compound & space group & system & functional & remark & result & lab value \\
\hline
clean α-Al$_2$O$_3$(0001) surface & - & ordered monolayer of the thiol C6HF5S (R-SH → RS* + H*, R = pentafluorophenyl, H* on a surface anion), 2-molecule cell, 2.04 molecules/nm² & BEEF-vdW on rev-vdW-DF2 geometries & this kind of calculation missed its lab check; such changes were mostly too negative; a surface atom has sunk, which raises the work function, and another form may be as low & work function shift ΔΦ on coating (vacuum-level step, excluding band bending) 1.05 eV & - \\
bare C54-TiSi2(001) & - & surface Ti atom (bonded to 8 Si, and to F of the adsorbate; 0.1 Å above the adsorbate-free surface's top heavy atom) beside intact adsorbed MoF6, coverage 0.64 per nm² & r²SCAN ΔSCF on r²SCAN+rVV10 geometries & its lab check passed, but had no case like this; the thin slab distorts; the surface is metastable, as it has a lower form; partly dissociated, with a bond stretched by over 18%; at best metastable, as a reacted form is lower; a bond of the surface opens & Ti 2p3/2 chemical shift referenced to the substrate's own Ti 2p3/2 line 0.85 eV; initial-state contribution to the Ti 2p3/2 core-level shift relative to the substrate peak 1.28 eV; Ti 2p3/2 final-state shift vs. the substrate line -0.43 eV & - \\
dissociative electron ionisation of isolated GeO(OH) (products: GeO, OH⁺, 2 e⁻) & - & - & CCSD(T)//ωB97X-D3(BJ) & not checked against measurements & 0 K thermochemical limit for the reaction 14.46 eV & - \\
cyclic CH$_2$CH$_2$CH$_2$CH$_2$CH$_2$CH$_2$CHCH adsorbed on the Rh(211) surface & - & - & rev-vdW-DF2 & - & d$_{min}$(C–Rh), adsorbate C to surface Rh 2.12 Å; longest C-C bond length in the adsorbate 1.54 Å & - \\
perovskite SrTiO3 with 1 Y for Sr and 1 Al for Ti in 8 formula units & - & one quasi-random cell, stress-free, space group P1 & HSE06 on r²SCAN+rVV10 geometries & not checked against measurements & calculated E$_{gap}$ 3.66 eV & - \\
Mo(110) (clean surface) & - & reaction MoOF4 → MoOF3* + F* at a full inhibitor layer of acetylacetone (enol) (bound by Hacac → C5H7O2* + ½ H2; 3.3 per nm²), surface cell area 1.54 nm² & r²SCAN+rVV10 & other bonds change too & Bader atomic charge of the F atom taking part in the reaction, at the transition state -0.76 e & - \\
elementary step WCl$_5$* + SiCl$_3$* → WCl$_4$* + SiCl$_4$* on Si-terminated tetragonal WSi$_2$(112) & - & - & harmonic transition-state theory on RPBE//rev-vdW-DF2 & the saddle is mainly another motion than the bond's breaking; a reactant or product has no intact minimum; further bonds break past the saddle & 200 °C forward rate constant per site at unit coverages, log10(k/s⁻¹) -9.0; 300 °C forward rate constant per site at unit coverages, log10(k/s⁻¹) -5.5; 400 °C forward rate constant per site at unit coverages, log10(k/s⁻¹) -3.0 & - \\
bare Cu(111) slab & - & surface Cu atom (bonded to 9 Cu, and to S of the adsorbate; 0.1 Å above the adsorbate-free surface's top heavy atom) beside intact adsorbed EtSH, coverage 1.14 × 10¹⁴ cm⁻² & PBEsol ΔSCF on r²SCAN+rVV10 geometries & its lab check passed, but had no case like this & Fermi-referenced Cu 2p3/2 XPS binding energy calibrated to a single measured peak 932.80 eV; Cu 2p3/2 chemical shift referenced to the substrate's own Cu 2p3/2 line -0.01 eV & - \\
the gas-phase ion-pair formation e⁻ + SbMe2(NCO) → SbMe(NCO)⁺ + CH3⁻ + e⁻ & - & - & B2GP-PLYP-D3(BJ)//ωB97X-D3(BJ) & not checked against measurements & 0 K thermochemical limit for the reaction 10.25 eV & - \\
gas-phase reaction Zr(OiPr)4 → ZrH(OiPr)3 + Me2CO & - & - & r²SCAN-D4//ωB97M-V & not checked against measurements; the saddle lies below the separated products & H$_{TS}$ − H$_{reactants}$ at 298 K, single step 175.0 kJ mol⁻¹ & - \\
a-In-Zn-O (cation ratio In:Zn = 2:1) & - & In atom (bonded to 6 O; 3.68 Å from the defect) at an O vacancy holding one H (charge +1; as H on metal; the missing O was bonded to 3 In and 1 Zn; nearest metals Zn at 2.2 Å, In at 2.2 Å, In at 2.3 Å, In at 2.3 Å and Zn at 3.4 Å) & r2SCAN & not checked against measurements; a learned potential made the glass; without the cell's charged background, about 0.2 eV higher per unit of positive charge; with the core hole its sign may differ & initial-state ΔBE(In 1s) vs. the In mean in the defect-free film -0.20 eV; defect-induced initial-state shift in the In 1s binding energy of the same atom -0.17 eV & - \\
monoclinic ZrO2 & P21/c & vacancy of O, charge +1, spin 1/2, on the O site with 3 Zr at a mean 2.09 Å, about C1 symmetry, nucleus: O with 4 Zr at 2.10 to 2.28 Å, 4.98 Å from the atom with the most spin & PBEsol on HSE06 geometries & the sign means little, as η is near 1 & ¹⁷O quadrupolar coupling constant C$_Q$ -0.67 MHz & - \\
a-HfO$_2$ slab with 6.7 surface OH per nm² & - & reaction [C4H9S]* + HfCp2Cl2 → Cl* + [C4H9S]Hf(C5H5)2Cl (HfCp2Cl2 = dichlorobis(cyclopentadienyl)hafnium) at a full inhibitor layer of butanethiol (bound by BuSH + OH* → C4H9S* + H2O; 3.3 per nm²), surface cell area 1.19 nm² & rev-vdW-DF2//r²SCAN+rVV10 & not checked against measurements; one patch of a glass that a learned potential made; the separated products may be too high & ΔE$_{rxn}$ (separated reactants → separated products) 0.57 eV & - \\
the gas-phase dissociation Ru(EtCp)Et(CO) → RuEt(CO) + EtCp & - & - & B2GP-PLYP-D3(BJ)//ωB97X-D3(BJ) & not checked against measurements & bond strength (BDE, 0 K) 4.46 eV & - \\
IrSi & Pnma & (102) surface, outer planes as cut: Si/Ir/Si/Ir at depths of 0.0/0.1/0.4/1.0 Å, axes: 5.6 × 3.3 × 6.3 Å & r²SCAN+rVV10//rev-vdW-DF2 & not checked against measurements & electron work function 5.14 eV & IrSi (Pnma): work function = 5.08 eV (photoemission in UHV) \\
wurtzite AlN with Ca on 8.33% of the cation sites and Si on 8.33% of the cation sites & - & (0001) film at 0% biaxial strain, one quasi-random Al40Ca4Si4N48 cell, lowest unconstrained path found for polarization reversal in 48 formula units & HSE06 on r²SCAN+rVV10 geometries & - & calculated E$_{gap}$ (at the transition state) 4.20 eV & - \\
organosilicate glass (SiCOH) with one methyl group to three Si (modelled as Si30C10O55H30) & - & reaction Si-O + HF → Si-F + H-O of one molecule with one Si-O bond, at one 1.64 Å bond picked for a low transition state, with the attacked Si bonded to 3 O and 1 C, and the leaving O to 2 Si at an angle of 124° to the bond & r²SCAN+rVV10 & the glass is a bond-switching model & calculated supercell bandgap at the Γ point prior to insertion of the molecule 6.20 eV; calculated band gap E$_g$ of the simulation cell (Γ point, pre-reactive complex) 6.21 eV; calculated E$_g$(Γ) at the transition state 6.18 eV; calculated product-state energy gap of the cell at the Gamma point 6.24 eV & - \\
free-standing 2H-MoS$_2$ monolayer containing W_Mo beside V_S & - & - & HSE06 & such values missed their lab check & ε(+/0) − E$_v$ -0.20 eV; E$_c$ − ε(+/0) 2.42 eV; (+1/0) transition level referenced to vacuum -6.57 eV; ε(0/−) − E$_v$ 1.79 eV; E$_c$ − ε(0/−) 0.44 eV; (0/-1) transition level referenced to vacuum -4.59 eV & - \\
amorphous SiO_x network with stoichiometry x = 1.5 (represented by Si$_{44}$O$_{66}$) & - & reaction Si-O + H2O → Si-OH + H-O of one molecule with one Si-O bond, one reaction site chosen for its low-lying saddle point, scissile bond 1.64 Å, target Si with a first shell of 3 O and 1 Si, leaving O shared by 2 Si at an angle of 141° & transition-state theory on r²SCAN+rVV10 & not checked against measurements; the glass is a bond-switching model; no tunnelling or back reaction & lg A at 900 °C (prefactor A in s⁻¹, incl. ZPVE contribution) 12.0 & - \\
reaction Ti(CH3CH(CH3)O)* → Ti(CH3C(CH3)O)* + H* on Al-terminated Al3Ti(110) & - & - & harmonic transition-state theory on RPBE//rev-vdW-DF2 & the barrier may be too low, as DFT didn't follow the whole path & log10 of the forward rate coefficient in s⁻¹ at 200 °C 0.4; log10 of the forward rate coefficient in s⁻¹ at 300 °C 2.4; log10 of the forward rate coefficient in s⁻¹ at 400 °C 3.9; log10 of the reverse rate coefficient in s⁻¹ per surface site at 300 °C, for unit coverages of the reacting species 12.6 & - \\
otherwise clean Ge(001)-2×1, with its top layer of Si & - & reaction H* + H* → H2(g) (recombinative desorption) at neighbouring atoms of two dimers in one row (Si-H and Si-H), 2.56 nm² cell & r²SCAN+rVV10 & a bare dimer is flat rather than buckled in some state & zero-point energy correction to the activation energy -0.10 eV & - \\
clean a-InGaZnO$_4$ & - & etch step CH3Cl(g) → CH3 (on 1 O) + Cl (on 2 Zn) (CH3Cl breaking its C-Cl bond), 1.16 nm² supercell & RPBE//r²SCAN+rVV10 & not checked against measurements; one patch of a glass that a learned potential made & adsorption energy E$_{ads}$ prior to reaction, with negative values for exothermic adsorption -0.30 eV; energy change from the separated reactants to the product -1.41 eV & - \\
O in place of one Si atom in the top plane of the Si/Ti-terminated TiSi(210) surface & - & axes b < c < a & rev-vdW-DF2 & this method missed its lab check on pure metals & substitutional formation energy E$_f$ (μ_O from gaseous H$_2$O minus H$_2$, μ_Si from bulk solid Si) -0.36 eV; energy of the impurity at this site relative to the same kind of site 5.0 Å deep (negative means more stable here) -0.79 eV & - \\
gas-phase dissociation TMCTS → C4H15O4Si4 (SMILES C[Si]1O[SiH](C)O[SiH](C)O[SiH](C)O1) + H & - & parent molecule: 2,4,6,8-tetramethylcyclotetrasiloxane & B2GP-PLYP-D3(BJ)//ωB97X-D3(BJ) & not checked against measurements & bond strength (BDE, 0 K) 3.96 eV & - \\
a Si dangling bond (backed by three O) with As in place of the Si near the interface of SiO2 on the polar faces of 4H-SiC & - & 4.6 Å into the amorphous SiO2 from interface 1, the Si face, (0001), of 4H-SiC against SiO2 & HSE06 & one site in one model & net spin moment, q = 0 0.00 μ_B; shortest bond length of the As atom, to O, charge state 0 1.754 Å; Q(As) from IAO analysis, charge state 0 1.33 e & - \\
SiO$_2$ (amorphous, dried, strained and exposed Si, free OH: 1.4/nm²) & - & reacted HfCp2Me2 (split into C11H13Hf (on O) and CH3 (on Si)), coverage 0.69 × 10¹⁴ cm⁻² & r²SCAN on r²SCAN+rVV10 geometries & one small patch, and a learned potential made the glass; the surface is metastable, as it has a lower form; other products may be lower & adsorbate-induced vacuum level shift relative to the adsorbate-free surface -0.57 eV & - \\
NH$_2$/NH-terminated amorphous Si$_3$N$_4$ (4.3 NH$_2$/nm², 4.3 NH/nm²) & - & reaction PH2(tBu) → C4H10P* + H* (by P-H scission, with the H going to the surface's N, opening one of the surface's Si-N bonds; PH2(tBu) = (tert-butyl)phosphine), surface cell area 1.16 nm² & ωB97M-V//r²SCAN+rVV10 & not checked against measurements; its edge-sharing tetrahedra may be unusually reactive; one patch of a glass that a learned potential made; the slab has a lower form & final-state energy with products adsorbed, relative to reactants at infinite separation 0.30 eV & - \\
gaseous PMe2(NEtMe) & - & - & PBE0-D3(BJ) & - & interatomic distance between the central phosphorus atom and the carbon atom of the ligand 1.835 Å; interatomic distance between the central phosphorus atom and the nitrogen atom of the ligand 1.701 Å; IAO atomic charge at the P center 0.70 e; atoms-in-molecules (AIM) charge of the central P atom 1.77 e & - \\
(110) surface of silicon with every outermost atom terminated by a single hydrogen atom & - & etch step (*Si)(*SiH)2SiH + H2O(g) + H2O(g) → (*Si)(*SiH)2Si(OH) + H2(g) + H2O(g) (H2O replacing H, with a second H2O as the proton's relay), cell area 1.25 nm² & transition-state theory on HSE06-D3(BJ)//r²SCAN+rVV10 with a CCSD(T) cluster correction & r2SCAN+rVV10 missed its lab check on barriers & log₁₀ of the surface reaction rate constant k (s⁻¹) from the adsorbed state at 25 °C -18.4; log₁₀ of the surface reaction rate constant k (s⁻¹) from the adsorbed state at 250 °C -6.8; log₁₀ of the surface reaction rate constant k (s⁻¹) from the adsorbed state at 600 °C -0.7 & - \\
free-standing monolayer phosphorene with an Ti adatom & - & - & HSE06 & the same atoms are lower as another defect; not checked against measurements & binding energy of the free neutral atom to the sheet (positive if bound) 2.69 eV & - \\
orthorhombic NiSi & Pnma, #62 & V$_\text{Ni}$ center & PBEsol + dilute-defect thermodynamics & not checked against measurements & E$_f$,eff (low T, stoichiometric composition) 1.35 eV & - \\
gas-phase reaction BH2Br → BH2 + Br & - & - & r²SCAN-D4//PBE0-D3(BJ) & not checked against measurements & ΔH$_{diss}$(298 K) of the bond 437.9 kJ mol⁻¹ & - \\